| Formula | Symmetry | System | lab value | Method | Result |
|---|---|---|---|---|---|
| spinel Sn3N4 | Fd-3m | - | - | DD-r²SCANH with spin-orbit coupling | difference between the lowest direct and fundamental band gaps (E_dir − E_g) in DD-r2SCANH 0.00 eV |
| aragonite-type strontium carbonate | - | - | - | HSE06 | net magnetic moment μ 0.00 μB per atom |
| orthorhombic scandium digermanide | Cmcm | - | superconducting temperature = 1.3 K | anisotropic Eliashberg theory in r²SCAN | T_c (anisotropic Eliashberg, r2SCAN) 1.3 K |
| monoclinic In4Se3S2 | C2/m | - | - | r²SCAN+rVV10 | heat of formation -0.65 eV/atom |
| α-lanthanum metaborate | - | - | - | HSE06 | calculated E_gap 7.34 eV |
| monoclinic InMgAgSe3 (112) surface | Cm | - | - | r²SCAN+rVV10 | surface energy γ 0.53 J m-2 |
| tetragonal Be2TeSe | I-42d | - | - | G0W0 from r²SCAN (with r²SCAN's spin-orbit coupling added) | calculated G0W0+SOC direct band gap 3.40 eV; calculated G0W0+SOC direct–fundamental gap difference 0.00 eV |
| triclinic VSb3O7 | P-1 | - | - | PBEsol | atomic volume 15.4 Å3/atom |
| xenotime-type scandium(III) phosphate | - | - | - | r²SCAN with independent particles and HSE06's gap, at long wavelengths | Δn(ω→0) in the IPA 0.097; static refractive index in the independent-particle approximation 1.81 |
| Li2SiS3 | Cmc21 | (100) surface | - | r²SCAN+rVV10 | ionization potential 6.08 eV |
| K2CaP2O6 | C2/m | - | - | PBEsol, with the gap widened to HSE06's | ion-clamped dielectric constant (E_g increased to the HSE06 value) 2.6; static dielectric constant ε_0 with a scissor correction to the HSE06 gap 8.3 |
| L12 SnPd3 | - | - | - | r2SCAN | heat of formation -0.50 eV/atom |
| orthorhombic Hf3CN2 | Immm | - | - | r2SCAN | modulus of rigidity 191 GPa; Young modulus 463 GPa |
| BaBi2O4 | C2/m | - | - | derived from AMSET without the carriers' screening of phonons (r²SCAN's bands fitted to HSE06's, with spin-orbit coupling), and from the phonons' Boltzmann equation (r²SCAN+rVV10) | figure of merit zT at 600 K and optimal hole doping, with κ_l scaled from its 300 K value 0.14 |
| ZrFeAl | Cmcm | - | - | r2SCAN | heat of formation -0.40 eV/atom |
| monoclinic PZT 75/25 (031) surface | Pm | - | - | r2SCAN | surface energy γ 0.97 J m-2 |